{"formula": "La4Sb3Bi", "sg": "I4/mmm", "case": "silicon replacing antimony (SiSb) (site 2 of 2), 1 in 12", "xc": "r²SCAN", "length of lattice vector a [angstrom]": 6.571, "c-axis lattice parameter [angstrom]": 13.14, "average of the 6 shortest interatomic distances from the doping site [angstrom]": 3.194, "relative change in mean atomic volume [%]": -0.799}
{"formula": "Sc5RhAu4", "sg": "P4/mmm", "xc": "r²SCAN", "length of lattice vector a [angstrom]": 3.331, "c-axis lattice parameter [angstrom]": 16.96}
{"formula": "TiPd2", "sg": "I4/mmm", "xc": "r²SCAN", "length of lattice vector a [angstrom]": 3.242, "c-axis lattice parameter [angstrom]": 8.688, "ρ_calc [g/cc]": 9.480, "average distance from each atom to its closest neighbor [angstrom]": 2.668, "minimum nearest-neighbour distance [angstrom]": 2.668, "experimental value": "a = 3.24, c = 8.48 Å (MoSi2 type)"}
{"formula": "Pt2CuAl3", "sg": "P-4m2", "case": "germanium replacing aluminum (GeAl) (next to 4 Pt), 1 in 12", "xc": "r²SCAN", "length of lattice vector a [angstrom]": 4.155, "c-axis lattice parameter [angstrom]": 11.66, "average of the 4 shortest interatomic distances from the doping site [angstrom]": 2.537, "relative change in mean atomic volume [%]": 0.092}
{"formula": "CaPtIn5", "sg": "P4/mmm", "case": "cobalt replacing platinum (CoPt), 1 in 4", "xc": "r²SCAN", "length of lattice vector a [angstrom]": 4.670, "c-axis lattice parameter [angstrom]": 7.509, "average of the 8 shortest interatomic distances from the doping site [angstrom]": 2.701, "relative change in mean atomic volume [%]": -1.468}
{"formula": "YSc2In3Te6", "sg": "C2/m", "xc": "r²SCAN", "length of lattice vector a [angstrom]": 7.449, "lattice constant b [angstrom]": 12.89, "c-axis lattice parameter [angstrom]": 8.370, "ρ_calc [g/cc]": 5.578, "average distance from each atom to its closest neighbor [angstrom]": 3.071, "β angle of the conventional unit cell [deg]": 107.2}
{"formula": "Zr4NbZn3", "sg": "P4/mmm", "xc": "GGA-PBEsol", "length of lattice vector a [angstrom]": 3.372, "c-axis lattice parameter [angstrom]": 12.91}
{"formula": "Sr2YO3", "sg": "C2/m", "xc": "r²SCAN", "length of lattice vector a [angstrom]": 6.106, "lattice constant b [angstrom]": 3.525, "c-axis lattice parameter [angstrom]": 8.792, "ρ_calc [g/cc]": 5.479, "average distance from each atom to its closest neighbor [angstrom]": 2.458, "mean interatomic distance between strontium and its 6 nearest neighbouring atoms [angstrom]": 2.571}
{"formula": "VCoAs", "sg": "Pnma", "xc": "GGA-PBEsol", "length of lattice vector a [angstrom]": 5.910, "lattice constant b [angstrom]": 3.666, "c-axis lattice parameter [angstrom]": 6.837, "ρ_calc [g/cc]": 8.286, "average distance from each atom to its closest neighbor [angstrom]": 2.342, "minimum nearest-neighbour distance [angstrom]": 2.281}
{"formula": "In6WO12", "sg": "R-3", "xc": "r²SCAN", "length of lattice vector a [angstrom]": 9.537, "c-axis lattice parameter [angstrom]": 8.973, "experimental value": "a = 9.472, c = 8.939 Å (diffraction)"}
{"formula": "Au3Ag2Zn2", "sg": "C2/m", "case": "Al substituting for Zn, 1 in 8", "xc": "r²SCAN", "length of lattice vector a [angstrom]": 8.969, "lattice constant b [angstrom]": 4.082, "c-axis lattice parameter [angstrom]": 6.424, "average of the 12 shortest interatomic distances from the doping site [angstrom]": 2.847, "relative change in mean atomic volume [%]": 0.201}
{"formula": "NaHgBiF6", "sg": "P3", "xc": "HSE", "length of lattice vector a [angstrom]": 6.079, "c-axis lattice parameter [angstrom]": 3.718}
{"formula": "V6IrGa", "sg": "Pm-3", "case": "lithium replacing gallium (Li(Ga)), 1 in 4", "xc": "r²SCAN", "length of lattice vector a [angstrom]": 4.746, "average of the 12 shortest interatomic distances from the doping site [angstrom]": 2.663, "relative change in mean atomic volume [%]": -0.321}
{"formula": "YSi3", "sg": "I4/mmm", "case": "molybdenum replacing yttrium (MoY) (12-fold site), 1 in 8", "xc": "r²SCAN", "length of lattice vector a [angstrom]": 7.223, "c-axis lattice parameter [angstrom]": 10.53, "average of the 12 shortest interatomic distances from the doping site [angstrom]": 2.811, "relative change in mean atomic volume [%]": -2.693}
{"formula": "AlB2N3", "sg": "Pm", "case": "S substituting for N (site 4 of 6), 1 in 36", "xc": "r²SCAN", "length of lattice vector a [angstrom]": 4.940, "lattice constant b [angstrom]": 2.737, "c-axis lattice parameter [angstrom]": 6.682, "average of the 4 shortest interatomic distances from the doping site [angstrom]": 2.040, "relative change in mean atomic volume [%]": 2.654}
{"formula": "Pd4Ni2Ge2Si", "sg": "Amm2", "xc": "r²SCAN", "length of lattice vector a [angstrom]": 3.517, "lattice constant b [angstrom]": 10.88, "c-axis lattice parameter [angstrom]": 6.409, "ρ_calc [g/cc]": 9.703, "average distance from each atom to its closest neighbor [angstrom]": 2.411, "minimum nearest-neighbour distance [angstrom]": 2.339}
{"formula": "Ga5Al3P8", "sg": "Cm", "xc": "r²SCAN", "length of lattice vector a [angstrom]": 25.32, "lattice constant b [angstrom]": 3.864, "c-axis lattice parameter [angstrom]": 6.692}
{"formula": "Cu2Sb-type MnAlGe", "case": "palladium replacing manganese (PdMn), 1 in 8", "xc": "r²SCAN", "length of lattice vector a [angstrom]": 3.920, "c-axis lattice parameter [angstrom]": 5.955, "average of the 12 shortest interatomic distances from the doping site [angstrom]": 2.700, "relative change in mean atomic volume [%]": 2.704}
{"formula": "Ba4Au3Zn", "sg": "Pmm2", "case": "indium replacing zinc (InZn), 1 in 4", "xc": "r²SCAN", "length of lattice vector a [angstrom]": 4.574, "lattice constant b [angstrom]": 4.921, "c-axis lattice parameter [angstrom]": 12.29, "average of the 2 shortest interatomic distances from the doping site [angstrom]": 3.016, "relative change in mean atomic volume [%]": 0.959}
{"formula": "In", "sg": "Im-3m", "xc": "r²SCAN", "length of lattice vector a [angstrom]": 3.766, "ρ_calc [g/cc]": 7.138, "average distance from each atom to its closest neighbor [angstrom]": 3.262, "mean interatomic distance between indium and its 8 nearest neighbouring atoms [angstrom]": 3.262, "experimental value": "In (face-centred tetragonal, I4/mmm): density = 7.29 g/cm³ (293 K, X-ray diffraction)"}
{"formula": "CsK2I3", "sg": "P-3m1", "xc": "r²SCAN", "length of lattice vector a [angstrom]": 5.158, "c-axis lattice parameter [angstrom]": 12.78, "ρ_calc [g/cc]": 3.337, "average distance from each atom to its closest neighbor [angstrom]": 3.620, "mean interatomic distance between potassium and its 6 nearest neighbouring atoms [angstrom]": 3.576}
{"formula": "Mo2GaC MAX phase", "sg": "P6_3/mmc", "case": "vanadium replacing molybdenum, 1 in 16", "xc": "r²SCAN", "length of lattice vector a [angstrom]": 3.050, "c-axis lattice parameter [angstrom]": 13.05, "average of the 3 shortest interatomic distances from the doping site [angstrom]": 2.022, "relative change in mean atomic volume [%]": -0.715}
{"formula": "Pd6ZnIn5", "sg": "C2/m", "xc": "r²SCAN", "length of lattice vector a [angstrom]": 7.901, "lattice constant b [angstrom]": 13.74, "c-axis lattice parameter [angstrom]": 4.572, "ρ_calc [g/cc]": 10.47, "average distance from each atom to its closest neighbor [angstrom]": 2.742, "β angle of the conventional unit cell [deg]": 125.3}
{"formula": "Ta3Si2", "sg": "P4/mbm", "xc": "r²SCAN", "length of lattice vector a [angstrom]": 6.680, "c-axis lattice parameter [angstrom]": 3.501}